{"compound": "ZrMo2O8", "space_group": "C2/c, monoclinic", "method": "r2SCAN meta-GGA", "BTE-calculated LTC along the a axis at 300 K using r2SCAN [W/mK]": 2.37, "lattice thermal conductivity along the b axis at 300 K (BTE, r2SCAN) [W/mK]": 1.91, "κ_ph ∥ c (300 K, BTE, r2SCAN) [W/mK]": 2.40, "phonon mean free path at which the normalized cumulative κ_L reaches 0.5 (BTE with r2SCAN, T = 300 K) [nm]": 7.3, "directionally averaged lattice thermal conductivity κ_l at 300 K for a monoisotopic composition (Peierls–Boltzmann equation, r2SCAN) [W/mK]": 2.30, "relative weight of four-phonon processes in the scattering of heat-conducting phonons at 300 K (r2SCAN Boltzmann transport) [%]": 22.6}
{"compound": "Ba2MgS3", "space_group": "Pnma", "method": "r2SCAN+rVV10", "BTE-calculated LTC along the a axis at 300 K using r2SCAN [W/mK]": 2.22, "lattice thermal conductivity along the b axis at 300 K (BTE, r2SCAN) [W/mK]": 3.27, "κ_ph ∥ c (300 K, BTE, r2SCAN) [W/mK]": 1.77, "phonon mean free path at which the normalized cumulative κ_L reaches 0.5 (BTE with r2SCAN, T = 300 K) [nm]": 40.1, "directionally averaged lattice thermal conductivity κ_l at 300 K for a monoisotopic composition (Peierls–Boltzmann equation, r2SCAN) [W/mK]": 2.45, "relative weight of four-phonon processes in the scattering of heat-conducting phonons at 300 K (r2SCAN Boltzmann transport) [%]": 4.7}
{"compound": "BeSiAsP", "space_group": "Cc, monoclinic", "method": "r2SCAN meta-GGA", "BTE-calculated LTC along the a axis at 300 K using r2SCAN [W/mK]": 74.49, "lattice thermal conductivity along the b axis at 300 K (BTE, r2SCAN) [W/mK]": 74.81, "κ_ph ∥ c (300 K, BTE, r2SCAN) [W/mK]": 79.99, "phonon mean free path at which the normalized cumulative κ_L reaches 0.5 (BTE with r2SCAN, T = 300 K) [nm]": 561.2, "directionally averaged lattice thermal conductivity κ_l at 300 K for a monoisotopic composition (Peierls–Boltzmann equation, r2SCAN) [W/mK]": 76.70, "relative weight of four-phonon processes in the scattering of heat-conducting phonons at 300 K (r2SCAN Boltzmann transport) [%]": 5.3}
{"compound": "Li2CaSiO4", "space_group": "I-42m, tetragonal", "method": "r2SCAN meta-GGA", "BTE-calculated LTC along the a axis at 300 K using r2SCAN [W/mK]": 8.87, "lattice thermal conductivity along the b axis at 300 K (BTE, r2SCAN) [W/mK]": 8.87, "κ_ph ∥ c (300 K, BTE, r2SCAN) [W/mK]": 5.86, "phonon mean free path at which the normalized cumulative κ_L reaches 0.5 (BTE with r2SCAN, T = 300 K) [nm]": 21.4, "directionally averaged lattice thermal conductivity κ_l at 300 K for a monoisotopic composition (Peierls–Boltzmann equation, r2SCAN) [W/mK]": 8.01, "relative weight of four-phonon processes in the scattering of heat-conducting phonons at 300 K (r2SCAN Boltzmann transport) [%]": 12.0}
{"compound": "PbS", "space_group": "Pnma, orthorhombic", "method": "r2SCAN+rVV10", "BTE-calculated LTC along the a axis at 300 K using r2SCAN [W/mK]": 0.83, "lattice thermal conductivity along the b axis at 300 K (BTE, r2SCAN) [W/mK]": 2.34, "κ_ph ∥ c (300 K, BTE, r2SCAN) [W/mK]": 2.18, "phonon mean free path at which the normalized cumulative κ_L reaches 0.5 (BTE with r2SCAN, T = 300 K) [nm]": 8.5, "directionally averaged lattice thermal conductivity κ_l at 300 K for a monoisotopic composition (Peierls–Boltzmann equation, r2SCAN) [W/mK]": 1.79, "relative weight of four-phonon processes in the scattering of heat-conducting phonons at 300 K (r2SCAN Boltzmann transport) [%]": 10.0, "observed": "PbS (Fm-3m): thermal conductivity 3 W/(m K) (300 K, less the electrons' part, quoted experimental lattice conductivity); PbS (galena, Fm-3m): thermal conductivity 2.3 W/(m K)"}
{"compound": "Th2N2Se", "space_group": "P-3m1, trigonal", "method": "r2SCAN meta-GGA", "BTE-calculated LTC along the a axis at 300 K using r2SCAN [W/mK]": 19.06, "lattice thermal conductivity along the b axis at 300 K (BTE, r2SCAN) [W/mK]": 19.06, "κ_ph ∥ c (300 K, BTE, r2SCAN) [W/mK]": 7.95, "phonon mean free path at which the normalized cumulative κ_L reaches 0.5 (BTE with r2SCAN, T = 300 K) [nm]": 59.6, "directionally averaged lattice thermal conductivity κ_l at 300 K for a monoisotopic composition (Peierls–Boltzmann equation, r2SCAN) [W/mK]": 15.68, "relative weight of four-phonon processes in the scattering of heat-conducting phonons at 300 K (r2SCAN Boltzmann transport) [%]": 5.9}
{"compound": "double perovskite Mn2CrSbO6", "method": "r2SCAN meta-GGA", "remark": "without scattering by spins", "BTE-calculated LTC along the a axis at 300 K using r2SCAN [W/mK]": 3.99, "lattice thermal conductivity along the b axis at 300 K (BTE, r2SCAN) [W/mK]": 3.81, "κ_ph ∥ c (300 K, BTE, r2SCAN) [W/mK]": 4.48, "directionally averaged lattice thermal conductivity κ_l at 300 K for a monoisotopic composition (Peierls–Boltzmann equation, r2SCAN) [W/mK]": 4.23, "r2SCAN Boltzmann-transport lattice thermal conductivity κ_l along the best-conducting direction at 300 K [W/mK]": 4.88}
{"compound": "LaGeSbO6", "space_group": "P312, trigonal", "method": "r2SCAN meta-GGA", "BTE-calculated LTC along the a axis at 300 K using r2SCAN [W/mK]": 10.07, "lattice thermal conductivity along the b axis at 300 K (BTE, r2SCAN) [W/mK]": 10.07, "κ_ph ∥ c (300 K, BTE, r2SCAN) [W/mK]": 7.58, "phonon mean free path at which the normalized cumulative κ_L reaches 0.5 (BTE with r2SCAN, T = 300 K) [nm]": 30.0, "directionally averaged lattice thermal conductivity κ_l at 300 K for a monoisotopic composition (Peierls–Boltzmann equation, r2SCAN) [W/mK]": 9.30, "relative weight of four-phonon processes in the scattering of heat-conducting phonons at 300 K (r2SCAN Boltzmann transport) [%]": 4.0}
{"compound": "hexagonal InGaO3", "space_group": "P63/mmc", "method": "r2SCAN meta-GGA", "BTE-calculated LTC along the a axis at 300 K using r2SCAN [W/mK]": 23.91, "lattice thermal conductivity along the b axis at 300 K (BTE, r2SCAN) [W/mK]": 23.91, "κ_ph ∥ c (300 K, BTE, r2SCAN) [W/mK]": 22.00, "phonon mean free path at which the normalized cumulative κ_L reaches 0.5 (BTE with r2SCAN, T = 300 K) [nm]": 106.9, "directionally averaged lattice thermal conductivity κ_l at 300 K for a monoisotopic composition (Peierls–Boltzmann equation, r2SCAN) [W/mK]": 23.38, "relative weight of four-phonon processes in the scattering of heat-conducting phonons at 300 K (r2SCAN Boltzmann transport) [%]": 3.8}
{"compound": "topaz (Al2SiO4F2)", "method": "r2SCAN meta-GGA", "BTE-calculated LTC along the a axis at 300 K using r2SCAN [W/mK]": 26.52, "lattice thermal conductivity along the b axis at 300 K (BTE, r2SCAN) [W/mK]": 22.86, "κ_ph ∥ c (300 K, BTE, r2SCAN) [W/mK]": 25.45, "phonon mean free path at which the normalized cumulative κ_L reaches 0.5 (BTE with r2SCAN, T = 300 K) [nm]": 90.2, "directionally averaged lattice thermal conductivity κ_l at 300 K for a monoisotopic composition (Peierls–Boltzmann equation, r2SCAN) [W/mK]": 25.07, "relative weight of four-phonon processes in the scattering of heat-conducting phonons at 300 K (r2SCAN Boltzmann transport) [%]": 2.4, "observed": "thermal conductivity 23.4 W/(m K) (topaz, 273 K, natural mineral), thermal conductivity 17.7 W/(m K) (topaz, along c)"}
{"compound": "ZnGaPS", "space_group": "R3m, rhombohedral", "method": "r2SCAN meta-GGA", "BTE-calculated LTC along the a axis at 300 K using r2SCAN [W/mK]": 30.26, "lattice thermal conductivity along the b axis at 300 K (BTE, r2SCAN) [W/mK]": 30.26, "κ_ph ∥ c (300 K, BTE, r2SCAN) [W/mK]": 33.10, "phonon mean free path at which the normalized cumulative κ_L reaches 0.5 (BTE with r2SCAN, T = 300 K) [nm]": 408.2, "directionally averaged lattice thermal conductivity κ_l at 300 K for a monoisotopic composition (Peierls–Boltzmann equation, r2SCAN) [W/mK]": 32.63, "relative weight of four-phonon processes in the scattering of heat-conducting phonons at 300 K (r2SCAN Boltzmann transport) [%]": 10.2}
{"compound": "Pb3GeO5", "space_group": "P2_1, monoclinic", "method": "r2SCAN meta-GGA", "BTE-calculated LTC along the a axis at 300 K using r2SCAN [W/mK]": 0.85, "lattice thermal conductivity along the b axis at 300 K (BTE, r2SCAN) [W/mK]": 0.78, "κ_ph ∥ c (300 K, BTE, r2SCAN) [W/mK]": 0.99, "phonon mean free path at which the normalized cumulative κ_L reaches 0.5 (BTE with r2SCAN, T = 300 K) [nm]": 10.4, "directionally averaged lattice thermal conductivity κ_l at 300 K for a monoisotopic composition (Peierls–Boltzmann equation, r2SCAN) [W/mK]": 0.88, "relative weight of four-phonon processes in the scattering of heat-conducting phonons at 300 K (r2SCAN Boltzmann transport) [%]": 19.7}
{"compound": "CdZn2S3", "space_group": "Cc, monoclinic", "method": "r2SCAN meta-GGA", "BTE-calculated LTC along the a axis at 300 K using r2SCAN [W/mK]": 11.11, "lattice thermal conductivity along the b axis at 300 K (BTE, r2SCAN) [W/mK]": 9.73, "κ_ph ∥ c (300 K, BTE, r2SCAN) [W/mK]": 10.71, "phonon mean free path at which the normalized cumulative κ_L reaches 0.5 (BTE with r2SCAN, T = 300 K) [nm]": 230.2, "directionally averaged lattice thermal conductivity κ_l at 300 K for a monoisotopic composition (Peierls–Boltzmann equation, r2SCAN) [W/mK]": 10.79, "relative weight of four-phonon processes in the scattering of heat-conducting phonons at 300 K (r2SCAN Boltzmann transport) [%]": 17.0}
{"compound": "corundum-type Mg4Nb2O9", "method": "r2SCAN+rVV10", "BTE-calculated LTC along the a axis at 300 K using r2SCAN [W/mK]": 8.05, "lattice thermal conductivity along the b axis at 300 K (BTE, r2SCAN) [W/mK]": 8.05, "κ_ph ∥ c (300 K, BTE, r2SCAN) [W/mK]": 8.47, "phonon mean free path at which the normalized cumulative κ_L reaches 0.5 (BTE with r2SCAN, T = 300 K) [nm]": 54.0, "directionally averaged lattice thermal conductivity κ_l at 300 K for a monoisotopic composition (Peierls–Boltzmann equation, r2SCAN) [W/mK]": 8.30, "relative weight of four-phonon processes in the scattering of heat-conducting phonons at 300 K (r2SCAN Boltzmann transport) [%]": 4.3}
{"compound": "TbSbO4", "space_group": "P-1, triclinic", "method": "r2SCAN meta-GGA", "BTE-calculated LTC along the a axis at 300 K using r2SCAN [W/mK]": 6.03, "lattice thermal conductivity along the b axis at 300 K (BTE, r2SCAN) [W/mK]": 5.94, "κ_ph ∥ c (300 K, BTE, r2SCAN) [W/mK]": 4.00, "phonon mean free path at which the normalized cumulative κ_L reaches 0.5 (BTE with r2SCAN, T = 300 K) [nm]": 50.4, "directionally averaged lattice thermal conductivity κ_l at 300 K for a monoisotopic composition (Peierls–Boltzmann equation, r2SCAN) [W/mK]": 5.38, "relative weight of four-phonon processes in the scattering of heat-conducting phonons at 300 K (r2SCAN Boltzmann transport) [%]": 6.3}
{"compound": "LiCuO", "space_group": "I4/mmm, tetragonal", "method": "r2SCAN meta-GGA", "BTE-calculated LTC along the a axis at 300 K using r2SCAN [W/mK]": 8.23, "lattice thermal conductivity along the b axis at 300 K (BTE, r2SCAN) [W/mK]": 8.23, "κ_ph ∥ c (300 K, BTE, r2SCAN) [W/mK]": 6.67, "phonon mean free path at which the normalized cumulative κ_L reaches 0.5 (BTE with r2SCAN, T = 300 K) [nm]": 49.9, "directionally averaged lattice thermal conductivity κ_l at 300 K for a monoisotopic composition (Peierls–Boltzmann equation, r2SCAN) [W/mK]": 7.82, "relative weight of four-phonon processes in the scattering of heat-conducting phonons at 300 K (r2SCAN Boltzmann transport) [%]": 14.3}
{"compound": "CdRuO4", "space_group": "P2/c, monoclinic", "method": "r2SCAN meta-GGA", "remark": "without scattering by spins", "BTE-calculated LTC along the a axis at 300 K using r2SCAN [W/mK]": 1.93, "lattice thermal conductivity along the b axis at 300 K (BTE, r2SCAN) [W/mK]": 1.22, "κ_ph ∥ c (300 K, BTE, r2SCAN) [W/mK]": 3.95, "directionally averaged lattice thermal conductivity κ_l at 300 K for a monoisotopic composition (Peierls–Boltzmann equation, r2SCAN) [W/mK]": 2.38, "r2SCAN Boltzmann-transport lattice thermal conductivity κ_l along the best-conducting direction at 300 K [W/mK]": 3.95}
{"compound": "NaSi2N3", "space_group": "Cmc2_1, orthorhombic", "method": "r2SCAN meta-GGA", "BTE-calculated LTC along the a axis at 300 K using r2SCAN [W/mK]": 34.08, "lattice thermal conductivity along the b axis at 300 K (BTE, r2SCAN) [W/mK]": 39.93, "κ_ph ∥ c (300 K, BTE, r2SCAN) [W/mK]": 42.19, "phonon mean free path at which the normalized cumulative κ_L reaches 0.5 (BTE with r2SCAN, T = 300 K) [nm]": 188.5, "directionally averaged lattice thermal conductivity κ_l at 300 K for a monoisotopic composition (Peierls–Boltzmann equation, r2SCAN) [W/mK]": 38.95, "relative weight of four-phonon processes in the scattering of heat-conducting phonons at 300 K (r2SCAN Boltzmann transport) [%]": 5.5}
{"compound": "In2TeS4", "space_group": "I4/m, tetragonal", "method": "r2SCAN meta-GGA", "BTE-calculated LTC along the a axis at 300 K using r2SCAN [W/mK]": 3.90, "lattice thermal conductivity along the b axis at 300 K (BTE, r2SCAN) [W/mK]": 3.90, "κ_ph ∥ c (300 K, BTE, r2SCAN) [W/mK]": 4.68, "phonon mean free path at which the normalized cumulative κ_L reaches 0.5 (BTE with r2SCAN, T = 300 K) [nm]": 57.7, "directionally averaged lattice thermal conductivity κ_l at 300 K for a monoisotopic composition (Peierls–Boltzmann equation, r2SCAN) [W/mK]": 4.18, "relative weight of four-phonon processes in the scattering of heat-conducting phonons at 300 K (r2SCAN Boltzmann transport) [%]": 9.6}
{"compound": "SrBiO2I", "space_group": "Cmcm, orthorhombic", "method": "r2SCAN+rVV10", "BTE-calculated LTC along the a axis at 300 K using r2SCAN [W/mK]": 4.07, "lattice thermal conductivity along the b axis at 300 K (BTE, r2SCAN) [W/mK]": 1.39, "κ_ph ∥ c (300 K, BTE, r2SCAN) [W/mK]": 6.10, "phonon mean free path at which the normalized cumulative κ_L reaches 0.5 (BTE with r2SCAN, T = 300 K) [nm]": 23.3, "directionally averaged lattice thermal conductivity κ_l at 300 K for a monoisotopic composition (Peierls–Boltzmann equation, r2SCAN) [W/mK]": 3.85, "relative weight of four-phonon processes in the scattering of heat-conducting phonons at 300 K (r2SCAN Boltzmann transport) [%]": 9.7}
{"compound": "double perovskite La2MgTiO6", "method": "r2SCAN meta-GGA", "BTE-calculated LTC along the a axis at 300 K using r2SCAN [W/mK]": 4.73, "lattice thermal conductivity along the b axis at 300 K (BTE, r2SCAN) [W/mK]": 3.89, "κ_ph ∥ c (300 K, BTE, r2SCAN) [W/mK]": 4.67, "phonon mean free path at which the normalized cumulative κ_L reaches 0.5 (BTE with r2SCAN, T = 300 K) [nm]": 70.9, "directionally averaged lattice thermal conductivity κ_l at 300 K for a monoisotopic composition (Peierls–Boltzmann equation, r2SCAN) [W/mK]": 4.34, "relative weight of four-phonon processes in the scattering of heat-conducting phonons at 300 K (r2SCAN Boltzmann transport) [%]": 6.0}
{"compound": "Th6PdC4", "space_group": "Cmcm, orthorhombic", "method": "r2SCAN meta-GGA", "remark": "without scattering by electrons; metallic, and in good metals electrons carry most of the heat; the lattice part leaves out scattering by electrons, so may be too high", "BTE-calculated LTC along the a axis at 300 K using r2SCAN [W/mK]": 5.20, "lattice thermal conductivity along the b axis at 300 K (BTE, r2SCAN) [W/mK]": 2.77, "κ_ph ∥ c (300 K, BTE, r2SCAN) [W/mK]": 2.19, "directionally averaged lattice thermal conductivity κ_l at 300 K for a monoisotopic composition (Peierls–Boltzmann equation, r2SCAN) [W/mK]": 3.41, "r2SCAN Boltzmann-transport lattice thermal conductivity κ_l along the best-conducting direction at 300 K [W/mK]": 5.20}
{"compound": "Ag6Pb3ZnFe2S12", "space_group": "I-4", "method": "r2SCAN meta-GGA", "remark": "without scattering by electrons or spins; metallic, and in good metals electrons carry most of the heat; the lattice part leaves out scattering by electrons, so may be too high", "BTE-calculated LTC along the a axis at 300 K using r2SCAN [W/mK]": 0.74, "lattice thermal conductivity along the b axis at 300 K (BTE, r2SCAN) [W/mK]": 0.74, "κ_ph ∥ c (300 K, BTE, r2SCAN) [W/mK]": 0.62, "directionally averaged lattice thermal conductivity κ_l at 300 K for a monoisotopic composition (Peierls–Boltzmann equation, r2SCAN) [W/mK]": 0.70, "r2SCAN Boltzmann-transport lattice thermal conductivity κ_l along the best-conducting direction at 300 K [W/mK]": 0.74}
{"compound": "ZnBeO2", "space_group": "I-42d, tetragonal", "method": "r2SCAN meta-GGA", "BTE-calculated LTC along the a axis at 300 K using r2SCAN [W/mK]": 28.22, "lattice thermal conductivity along the b axis at 300 K (BTE, r2SCAN) [W/mK]": 28.22, "κ_ph ∥ c (300 K, BTE, r2SCAN) [W/mK]": 23.48, "phonon mean free path at which the normalized cumulative κ_L reaches 0.5 (BTE with r2SCAN, T = 300 K) [nm]": 155.8, "directionally averaged lattice thermal conductivity κ_l at 300 K for a monoisotopic composition (Peierls–Boltzmann equation, r2SCAN) [W/mK]": 28.20, "relative weight of four-phonon processes in the scattering of heat-conducting phonons at 300 K (r2SCAN Boltzmann transport) [%]": 4.2}